{"compound": "Ru2VGe", "space_group": "Fm-3m", "method": "LDA", "unit cell dimension a [Å]": 5.909}
{"compound": "β-brass (CuZn)", "method": "optB88-vdW", "P-wave velocity [km/s]": 4.30, "transverse speed of sound [km/s]": 1.84, "Debye temperature [K]": 229, "lab value": "Debye temperature = 299 K"}
{"compound": "Rb₃Ta₂AsS₁₁", "space_group": "Cc, No. 9", "system": "on the r2SCAN+rVV10 structure", "method": "evGW0", "calculated band gap [eV]": 3.52, "lab value": "optical gap = 2.21 eV (powder, electronic absorption spectroscopy)"}
{"compound": "C15 LuIr₂", "method": "BLYP", "formation enthalpy [eV atom⁻¹]": -0.88}
{"compound": "rock-salt scandium(III) nitride", "method": "PBE0", "calculated band gap [eV]": 1.55, "lab value": "band gap = 0.9 eV"}
{"compound": "Mn₃B₄", "space_group": "Immm, No. 71", "method": "r2SCAN+D4", "unit cell dimension a [Å]": 2.936, "lattice constant b [Å]": 2.988, "c lattice constant [Å]": 12.835, "lab value": "a = 2.96, b = 3.032, c = 12.86 Å (diffraction, on the paper's own axes)"}
{"compound": "perovskite KCuF3", "space_group": "I4/mcm", "method": "HSEsol", "remark": "the highest of several in any direction", "longitudinal-optical (LO) phonon frequency at the Brillouin zone center [cm-1]": 570}
{"compound": "TmIn₃", "space_group": "Pm3̄m, No. 221", "method": "HSEsol", "formation enthalpy [eV atom⁻¹]": -0.49}